Simulation summary

GeBi3SbTe7 in P3m1, #156 | GLLB-SC | CBM effective mass: 0.14 m₀
alpha-quartz silicon(IV) oxide, +2.4% (0001) biaxial strain | PBEsol | static dielectric constant κ: 4.6 [measured: unstrained SiO2 (hexagonal, P3121): static permittivity = 4.5 (at 1 MHz)]
TiGe2O6 in C222, #21 | SevenNet-0 (machine-learned potential) | frequency of the lowest Γ-point optical mode (negative values denote imaginary frequencies): -66.82 1/cm
palladium ditelluride (PdTe2) in Pa-3, #205 | r2SCAN | atomic volume: 24.7 Å³/atom [measured: PdTe2 (P-3m1): volume = 23.90 Å³/atom (113 K, diffraction)]
InGa3Se4 in P3m1, +1.2% uniaxial strain along [11-20] | revPBE+D3(BJ) | energy relative to the unstrained structure: 0.894 meV per atom | tension-positive uniaxial stress: 0.837 GPa
W2GeSiO8 in I-4 | SevenNet-l3i5 (machine-learned potential) | atomic volume: 10.3 Å³/atom
Ga2AlP3 in P3m1, #156 | rSCAN | theoretical smallest valence-to-conduction band gap at the same k-point: 1.963 eV
CsRbCl2 in P4/mmm, #123 | PET-MAD-S 1.6 (machine-learned potential) | bulk modulus: 18 GPa